Computed values

tetragonal K2Co4Zn2O7 (potassium cobalt zinc oxide) (P42/mnm) was studied in r2SCAN, where its net magnetic moment μ equals 0.0 μB per atom.
Within AM05, tetragonal La2FeScO6 (lanthanum iron scandium oxide) (P4/mmm) (keeping the La2FeAlO6 lattice) is found to have a net magnetic moment μ of 0.2 μB per atom.
cubic CoSi2 (cobalt disilicide) (Fm-3m) (keeping the RuSi2 lattice) was studied in LDA, where its net magnetic moment μ equals 0.0 μB per atom.
B20 manganese silicide was studied in PW91, where its net magnetic moment μ equals 0.5 μB per atom. Measurements on MnSi (P213) find a saturation moment per atom of 0.2 μB (cubic B20, single crystal, SQUID magnetometry).
Within r2SCAN, tetragonal RbKMnF4 (rubidium potassium manganese fluoride) (I4mm) is found to have a net magnetic moment μ of 0.7 μB per atom.
monoclinic HfVN2F2 (Pm) was studied in HSE03, where its net magnetic moment μ equals 0.2 μB per atom.
orthorhombic LiFeH4 (lithium iron hydride) (Cmmm) was studied in WC, where its net magnetic moment μ equals 0.3 μB per atom.
layered perovskite SRO214 (I4/mmm) was studied in PBE, where its net magnetic moment μ equals 0.1 μB per atom.